First-principles data

VNbC2 in P4/mmm, no. 123 by PBE+rVV10L -> mean atomic volume 10.3 Å³ per atom
Cu2STe in Cm by r²SCAN -> D(E) averaged from about 0.4 eV below to about 0.4 eV above EF 0.712 states/eV per atom
ordered Sc0.5Ga0.5N in R-3m, no. 166 by SevenNet-0 (machine-learned potential) -> formation energy -1.01 eV atom⁻¹
TiSnTe4 in P3m1, no. 156, at 1.5 GPa by PBE+D3(BJ) -> unit-cell edge length a 3.885 Å, cell parameter along the c axis 12.49 Å, density 6.884 g/cm³, average nearest-neighbour interatomic distance 2.836 Å, mean Te-site bond distance (CN = 3) 2.838 Å
ordered In0.25Ga0.75Sb in P-43m, no. 215 by B3LYP (remark: doubtful: the run may have ended in a false, metastable or unconverged electronic or spin state) -> calculated E_gap 0.63 eV [experiment: In0.25Ga0.75Sb (alloy, F-43m): band gap 0.5 eV (polycrystal, 300 K, electrical and optical)]
RuSi2 in Fm-3m, no. 225, on the lattice of NiSi2 by GGA-PBE -> D(E) averaged from about 0.2 eV below to about 0.2 eV above EF 0.640 states/eV per atom, mean Fermi speed 6.285 10⁵ m/s
ordered Sn0.2Ge0.1Si0.7 in Imm2, no. 44 by TPSS (remark: doubtful: it includes the strain energy of another functional's geometry) -> formation energy 0.11 eV atom⁻¹
AlNb in P4/mmm, no. 123, on the lattice of AlMn by r²SCAN -> D(E) averaged from about 0.2 eV below to about 0.2 eV above EF 0.503 states/eV per atom
L12 PdAu3 in Pm-3m, no. 221, +3% uniaxial strain along [001] by PET-OMat-S (machine-learned potential) -> strain energy 2.092 meV/atom, uniaxial stress (+ tensile, − compressive) 1.445 GPa
wurtzite AlAs in P63mc by GFN1-xTB (tight binding) -> mean atomic volume 21.7 Å³ per atom [experiment: AlAs (F-43m): volume 22.67 Å³/atom (diffraction)]
ordered Zr0.5Ti0.5Se2 in P-3m1, no. 164 by MACE-MPA-0 (machine-learned potential) (remark: doubtful: it includes the strain energy of another functional's geometry) -> formation energy -1.18 eV atom⁻¹
ordered Ta0.8Nb0.2C in R-3m, no. 166 by SevenNet-0 (machine-learned potential) -> C44 176.4 GPa, ν_VRH 0.317, longitudinal wave velocity of the polycrystalline aggregate 6.110 km s⁻¹, aggregate shear-wave velocity VS 3.164 km s⁻¹, Debye characteristic temperature from elastic data 469.9 K